Simulation summary

BeCd3TeS3 (space group R3m), on the lattice of BeHg3TeS3; GW (G0W0@r2SCAN); calculated band-gap energy: 2.2 eV
S3 Zr1 (space group P2_1/m), -2% [100] uniaxial strain; rVV10; softest optical mode frequency at q = 0 (negative if unstable): 76.30 cm^-1
O3 Pb2 (space group P2_1/c), +2% [100] uniaxial strain; SevenNet-l3i5 (machine-learned potential); mean atomic volume: 16 Å^3/atom; vs measured: unstrained O3 Pb2 (P21/c): volume = 15.28 Å³/atom (diffraction)
zincblende CdSe; PBEsol; mean atomic volume: 28 Å^3/atom; vs measured: CdSe (P63mc): volume = 28.05 Å³/atom (diffraction)
Ba1 Lu2 O4 (space group Cmcm); PBEsol; softest optical mode frequency at q = 0 (negative if unstable): 45.91 cm^-1; average κ_L at room temperature: 6.976 W/m·K; average κ_L at room temperature (isotopically pure): 6.992 W/m·K
Al1 Co1 Cu1 (space group I4mm); PBEsol; calculated band-gap energy: 0.0 eV
Ca1 Mn1 O6 Si2 (space group R-3), -3% [11-20] uniaxial strain; r2SCAN; mean atomic volume: 13 Å^3/atom; vs measured: unstrained Ca1 Mn1 O6 Si2 (C2/c): volume = 11.65 Å³/atom (diffraction)
baddeleyite-type HfO2, -1.2% [100] uniaxial strain; PBEsol; calculated lowest direct bandgap: 4.091 eV; vs measured: unstrained HfO2 (monoclinic, P21/c): smallest direct gap = 5.61 eV (powder, 300 K, diffuse reflectance)